Calculated properties

Within DFT (PBEsol), trigonal Pr2O2Se (P-3m1) is found to have a theoretical band gap of 0.00 eV.
Within r2SCAN meta-GGA, rhombohedral Mo5Nb2 (R-3m) is found to have a theoretical band gap of 0.00 eV.
GeSi5 (C222) (+3% biaxial strain in the (001) plane) was studied in HSE06 hybrid DFT, where its theoretical band gap equals 0.65 eV.
Within DFT-LDA, monoclinic Zr3Hf3Y4O18 (Cm) is found to have a theoretical band gap of 2.82 eV.
Within Hartree-Fock, RhC6N6H3 (P-31m) (+1.2% biaxial strain in the (0001) plane) is found to have a theoretical band gap of 15.63 eV.
monoclinic HgSn2Pb3Te6 (C2/m) was studied in HSE06 hybrid DFT, where its theoretical band gap equals 0.00 eV.
Within DFT (PBEsol), rhombohedral NiTi3S6 (R-3) (-3% uniaxial strain along [1-100]) is found to have a theoretical band gap of 0.00 eV. Experiment gives unstrained Ni0.3333TiS2 (alloy) a band gap of 0 eV (a metal, no gap).
Within rev-vdW-DF2, tetragonal VAs (I4_1md) is found to have a theoretical band gap of 0.00 eV. Experiment gives VAs (Pnma) a band gap of 0 eV (metallic, no gap).